First-principles data

Task: estimate the PBE+D3 result for FeMo₂O₈Rb (P-3m1, #164) (remark: D3 may have made this false; without LO-TO splitting).
Answer: highest-frequency Γ mode without LO–TO splitting 933 cm^-1

As measured, Ti5Si3 (P63/mcm) has a C33 of 268 GPa (hexagonal Ti5Si3, 298 K), a C44 of 93 GPa (hexagonal Ti5Si3, 298 K) and a C66 of 89.3 GPa (single crystal, rectangular parallelepiped resonance).
Q: What does PBE+D3 give for Ti5Si3 (P63/mcm)?
A: The C33 is 294 GPa, the C44 is 103 GPa and the C66 is 93.2 GPa.

As measured, IrLi2O3 (C2/m) has a bulk modulus of 106 GPa (single crystal, synchrotron single-crystal XRD to 3.8 GPa).
Task: estimate the BLYP, Reuss's bound, as under hydrostatic pressure result for alpha-IrLi₂O₃ (C2/m, #12).
Answer: bulk elastic modulus 102 GPa

Experimentally, AlN (P63mc) has a band gap of 6.2 eV (wurtzite, 300 K, direct).
Q: What does DFT-HSE06 give for wurtzite AlN (P63mc) (on the r2SCAN structure)?
A: The calculated bandgap is 5.60 eV.

Experiment gives Cs2Ge3Te8Zn (P212121) a band gap of 1.07 eV (orthorhombic).
Task: estimate the vdW-DF-cx result for Cs₂Ge₃Te₈Zn (P2₁2₁2₁, #19).
Answer: calculated bandgap 0.35 eV

As measured, Y (P63/mmc) has a = 3.65, c = 5.741 Å (hcp, 298 K).
Task: estimate the DFT-PBE result for hcp Y (P63/mmc).
Answer: lattice constant a 3.657 angstrom and c-axis lattice parameter 5.676 angstrom

Task: estimate the r2SCAN+D3 result for scheelite-type BaMoO₄ (I4₁/a, #88) (remark: the highest of several in any direction).
Answer: wavenumber of the LO mode at the zone centre 916 cm^-1

Task: estimate the PBE0 result for Na₂O₇W₂ (Cmce, #64).
Answer: calculated smallest valence-to-conduction band separation at the same k-point 6.33 eV

Measurements on CaO (Fm-3m) find a zone-centre TO phonon of 300 cm⁻¹ (infrared).
Q: What does vdW-DF2 give for rocksalt CaO?
A: The zone-center transverse-optic mode frequency ωTO is 263 cm^-1.

Q: What does DFT-r2SCAN give for BaO₆SrTi₂ (Fm-3m, #225)?
A: The volume per atom is 12.3 Å^3/atom.

Task: estimate the vdW-DF2 result for Ca₂Fe₂O₅ (Pnma, #62).
Answer: bulk elastic modulus 114 GPa

Measurements on Fe2Mo3O8 (P63mc) find a = 5.782, c = 10.07 Å (single crystal, 300 K, synchrotron single-crystal XRD).
Task: estimate the RPBE result for kamiokite (Fe₂Mo₃O₈).
Answer: lattice constant a 5.852 angstrom and c-axis lattice parameter 10.109 angstrom